Computed values

NaTiSe4 in P2_1/c, monoclinic, ε_biax = +3% in the (010) plane
functional: HSE
volume: 26.2 Å^3/atom
experimental value: unstrained NaTiSe4 (P21/c): volume = 23.86 Å³/atom (diffraction)

BaMg2Si2O7 in C2/c, +4.5% biaxial strain in the (001) plane
functional: GGA-PBEsol
volume: 13.9 Å^3/atom
experimental value: unstrained BaMg2Si2O7 (C2/c): volume = 13.19 Å³/atom (diffraction)

C8H6N2O2S4 in P-1, triclinic, external pressure of 2 GPa
functional: rVV10
volume: 11.1 Å^3/atom
experimental value: C8H6N2O2S4 (P-1) at ambient pressure: volume = 12.81 Å³/atom (298 K, diffraction)

NiAs-type NbS in P63/mmc
functional: MS2
volume: 15.7 Å^3/atom
experimental value: volume = 15.42 Å³/atom (diffraction)

LiZrRhSi in F-43m
functional: GGA-PBEsol
volume: 14.4 Å^3/atom

PdFe4 in C2/m, monoclinic
functional: EAM (force field)
volume: 12.1 Å^3/atom

Sr2HgAsSb in Cmc2_1, orthorhombic, ε_biax = +0.5% in the (001) plane
functional: BEEF-vdW
volume: 32.8 Å^3/atom

AlPS2Se2 in P1, triclinic
functional: AM05
volume: 24.8 Å^3/atom